Computed values

compound, space group, case, theory, remark, result, expt.
Ca3Lu4O9, R32, -, MACE-MPA-0+D3(BJ) (machine-learned potential), -, Hill-averaged shear modulus GH 57.66 GPa; VRH Young's modulus 150.0 GPa; C11 216.7 GPa; C12 104.9 GPa; C13 59.52 GPa; C33 247.7 GPa, -
In2TeSe, Cm, uniaxially strained by +2% along [010], HISS+SOC, -, calculated VBM–CBM gap 1.11 eV, -
Al3P2As, Pmm2, -, HLE17, -, calculated VBM–CBM gap 2.43 eV, -
wolframite-type MgMoO4, P2/c, under 2 GPa, r2SCAN+D3(BJ), -, atomic volume 10.6 Å3/atom, "MgMoO4 (C2/m) at ambient pressure: volume = 13.23 Å³/atom (293 K, diffraction)"
Mg2Zn3O5, I-4m2, "biaxial ε∥ = -2%, (001) plane", PET-OMat-S+D3(BJ) (machine-learned potential), -, isotropic average of the lattice thermal conductivity tensor at room temperature 28.84 W/m-K; lattice thermal conductivity perpendicular to the c axis at room temperature 34.10 W/m-K; average lattice thermal conductivity of the isotopically pure crystal at room temperature 31.01 W/m-K, -
Mg2Hg5S7, R3m, under +1.5% shear between [0001] and [1-100], DFT-PBEsol, without LO-TO splitting, highest Γ-point phonon frequency 357 cm^-1, -
Ni8Sn, I4/mmm, +1.5% biaxial strain in the (001) plane, DFT-r2SCAN, -, D(E) averaged from about 0.2 eV below to about 0.2 eV above EF 1.107 states/eV per atom; spin polarization near EF -65.77 %; maximum atom-resolved spin moment 0.650 μB; elastic strain energy 3.770 meV/atom; average in-plane stress (σxx + σyy)/2 (tensile > 0) 3.321 GPa, -
ScIrCu6, Fm-3m, -, PET-MAD-S 1.6 (machine-learned potential), -, Hill-averaged shear modulus GH 61.72 GPa; VRH Young's modulus 161.9 GPa; C11 178.8 GPa; C12 124.9 GPa; C44 106.4 GPa; Poisson's ratio νH in the Hill approximation 0.311, -
SrPtO3, Cmcm, -, DFT-r2SCAN, -, a 3.205 angstrom; unit cell dimension b 10.28 angstrom; lattice constant c 7.559 angstrom; density ρ 8.818 g/cm3; average distance from each atom to its closest neighbor 2.124 angstrom, -
cubic Laves phase NbCr2, -, uniaxially strained by +1.2% along [110], TASK, -, D(E) averaged from about 0.2 eV below to about 0.2 eV above EF 0.943 states/eV per atom, -
HgMoO4, C2/c, +1.6% uniaxial strain along [100], PET-OMat-S (machine-learned potential), -, elastic strain energy 1.491 meV/atom; stress along the uniaxial loading direction (positive for tension) 2.070 GPa, -
Ir3PtAl4, P4/mmm, -, PET-OMAD-S (machine-learned potential), -, atomic volume 13.7 Å3/atom, -
YIrCoSi2, I-4m2, -, PET-OMat-S (machine-learned potential), -, atomic volume 15.7 Å3/atom, -
CaAg2In, P4/mmm, -, DFT-HSE06, -, atomic volume 22.9 Å3/atom, -
MgCdZn2Se4, P-42m, -, DFT-r2SCAN, -, ΔHf -0.97 eV per atom, -
K2NaLiCu4Se4, C2/m, -, rMS-RPBEl, doubtful: it includes the strain energy of another functional's geometry, ΔHf -0.58 eV per atom, -
Ag4CuAu3Bi4, I-42m, keeping the Ag4CuAu3Sb4 lattice, HISS, -, D(E) averaged from about 0.4 eV below to about 0.4 eV above EF 0.240 states/eV per atom, -
Ba4Ga4Al3Si, I-42m, -, DFT-PBEsol, -, ΔHf -0.39 eV per atom, -
K2Li2SeTe, P4mm, +1.2% uniaxial strain along [110], DFT-r2SCAN, -, atomic volume 27.4 Å3/atom, -
Na2Li2SSe, P4mm, -, PET-OMat-S (machine-learned potential), -, Hill-averaged shear modulus GH 22.67 GPa; VRH Young's modulus 55.09 GPa; C11 71.11 GPa; C12 6.06 GPa; C13 19.01 GPa; C33 59.47 GPa, -
Hf2Cu3Ga, R-3m, -, r2SCAN+D3(BJ)-ATM, -, ΔHf -0.25 eV per atom, -
La2O2Te, I4/mmm, -, DFT-PBEsol, -, isotropic average of the lattice thermal conductivity tensor at room temperature 8.496 W/m-K; lattice thermal conductivity perpendicular to the c axis at room temperature 10.48 W/m-K; κph ∥ c at room temperature 4.529 W/m-K; average lattice thermal conductivity of the isotopically pure crystal at room temperature 8.752 W/m-K, -
WNb2Mo3, Cmmm, -, HSEsol, -, calculated VBM–CBM gap 0.00 eV, -
Y2Ir2In, Immm, "biaxial ε∥ = +1.5%, (100) plane", PET-OMAD-S (machine-learned potential), -, softest optical mode frequency at q = 0 (negative if unstable) 85.30 cm^-1, -
VAu, P4/mmm, -, mBEEF, -, atomic volume 14.8 Å3/atom, -
HfSeH2, Pmn21, -, DFT-r2SCAN, -, ΔHf -0.86 eV per atom, -
L12 MnNi3, Pm-3m, "biaxial ε∥ = -0.8%, (001) plane", DFT-r2SCAN, -, atomic volume 11.1 Å3/atom, unstrained MnNi3 (Pm-3m): volume = 11.60 Å³/atom (diffraction)
ScHfAl, P4/nmm, -, DFT-r2SCAN, -, "phonon resistivity ρph perpendicular to c at room temperature 58.77 micro-ohm cm; ρc (phonon-limited, 300 K) 112.0 micro-ohm cm; electron-phonon interaction constant lambda 0.607; mean free path le of conduction electrons at room temperature 2.983 nm", -
HgZnSSe, P3m1, "biaxial ε∥ = +2%, (0001) plane", AM05, -, atomic volume 24.7 Å3/atom, -
MoZr2C3, P3m1, -, DFT-HSE06, without LO-TO splitting, highest Γ-point phonon frequency 716 cm^-1, -
In2Ga4As3Sb3, P3m1, -, PET-OMat-S+D3(BJ) (machine-learned potential), -, ΔHf -0.14 eV per atom, -
CdZn3Te4, P-4m2, -, Stillinger-Weber (force field), -, softest optical mode frequency at q = 0 (negative if unstable) 48.48 cm^-1, -